* Ga₄Ni₂HfLu (Amm2): r2SCAN meta-GGA density of electronic states g(E) within roughly 0.2 eV on either side of the Fermi level 0.221 states/eV per atom
* C₆H₆N₂O₂Te (P1̄), under 1 GPa pressure: r²SCAN+D3(BJ) (remark: without LO-TO splitting) maximum zone-center phonon frequency (no LO-TO splitting) 3462 cm-1
* NaCs₂NF₆ (Fm3̄m), under 3 GPa pressure: rev-vdW-DF2 electron band mass 1.53 m_e
* Hf3Cu (Pm-3m): LAK (remark: doubtful) density of electronic states g(E) within roughly 0.2 eV on either side of the Fermi level 1.369 states/eV per atom, average electron speed at the Fermi level 2.161 10⁵ m/s
* CuLaS₂ (P6₃/mmc): DD-RSH-CAM theoretical band gap 3.95 eV
* Cu₂CoSc₃ (P4/mmm), cell parameters taken from Sc₃CoAu₂: TPSS net spin moment 0.00 Bohr magnetons per atom
* CoB₂PbO₆ (R3̄): PET-OMat-S (machine-learned potential) lowest zone-center optical phonon frequency (negative if imaginary) 149.0 cm-1
* Mg₃P₂ (C2/m): DFT (PBEsol) electron band mass 0.39 m_e
* C₄H₁₀N₂O₂ (Pnma): revPBE0 theoretical direct band gap 6.997 eV
* Al2B3P4As (R3m), -3% biaxial strain in the (0001) plane: TASK theoretical band gap 0.33 eV
* RhNiAgIn3 (Amm2), +1% biaxial strain in the (001) plane: r2SCAN meta-GGA density of electronic states g(E) within roughly 0.2 eV on either side of the Fermi level 0.411 states/eV per atom, ⟨σ∥⟩ (tension positive) 1.829 GPa
* NbGaO₄ (Cmmm): DFT-LDA volume per atom 10.6 Å³ per atom [experiment: NbGaO4 (C2): volume 12.59 Å³/atom (diffraction)]
* BiNi₄Ag₄ (I4/mmm), cell parameters taken from Ag₄Cd₄Bi: HSE06 hybrid DFT net spin moment 0.46 Bohr magnetons per atom
* Co2ZrSi2 (I4/mmm): PBEsol+DMFT theoretical band gap 0.00 eV
* Rb₂GeClBr₅ (I4mm): DFT (PBEsol) formation enthalpy -1.28 eV/atom
* BiMgKCl₆ (P312), under 3 GPa pressure: rSCAN theoretical direct band gap 4.413 eV
* Sn₃NbS₇Se (R3m): MACE-MPA-0 (machine-learned potential) bulk modulus B0 38 GPa
* PbGe2Cl6 (C2/m): r2SCAN meta-GGA electron band mass 0.54 m_e
* V₃Si₄C₇ (R3m), under 7.5 GPa pressure: PBEsol+DMFT theoretical band gap 0.00 eV
* ULi₆O₆ (R3̄m), +2% isotropic strain within the (0001) plane: TASK (remark: doubtful) harmonic average of the effective mass of holes over crystal directions 2.490 m_e
* BiCsSSe (R3m), +0.8% isotropic strain within the (0001) plane: HSE06 hybrid DFT theoretical band gap 1.66 eV
* Mg4Zn3CdSe8 (C2): MACE-MPA-0 (machine-learned potential) volume per atom 26.2 Å³ per atom
* CuAu3Ag2In4Sn2 (Amm2): r2SCAN meta-GGA theoretical density 9.681 g/cm³, average nearest-neighbour interatomic distance 2.733 angstrom, lattice constant a 4.648 angstrom, b 9.159 angstrom, c-axis length 12.63 angstrom
* MoTi₂N₃ (Immm), under 12 GPa pressure: LAK density of electronic states g(E) within roughly 0.2 eV on either side of the Fermi level 0.390 states/eV per atom
* Hg2Ga3AlIn2 (Immm): vdW-DF-cx density of electronic states g(E) within roughly 0.2 eV on either side of the Fermi level 0.336 states/eV per atom
* PbTaCa₂O₆ (R3): r2SCAN meta-GGA formation enthalpy -2.72 eV/atom
* C₃H₃N₇S₃ (P1̄), under 4.5 GPa pressure: r²SCAN+rVV10 electron band mass 0.80 m_e
* InCoRhTi (I4̄m2): OFR2 theoretical band gap 0.00 eV
* In₄SiS₄ (Cc), under uniaxial strain of -2% in the [010] direction: DFT (PBEsol) theoretical direct band gap 0.648 eV
* BeAs2 (C2/c), at 16 GPa: r2SCAN meta-GGA volume per atom 16.3 Å³ per atom
* BaLuCuS2Te (Cmcm): PET-OMAD-S (machine-learned potential) lowest zone-center optical phonon frequency (negative if imaginary) 22.11 cm-1
* Ni₇Zr₄Ge₆ (Im3̄m): DFT-LDA theoretical band gap 0.00 eV